Calculated properties

PBEsol predicts that the (10-10) surface of TaMoN2 (space group P-3m1) (5.0 Å film) has an electron work function of 4.67 eV.
Experimentally, InSe (R3m) has a work function of 4.5 eV ((001) face, XPS secondary-electron cutoff). PBEsol predicts that a (010)-oriented surface of InSe (indium monoselenide) (space group Pnnm) (thickness t = 11.1 Å) has an electron work function of 4.43 eV.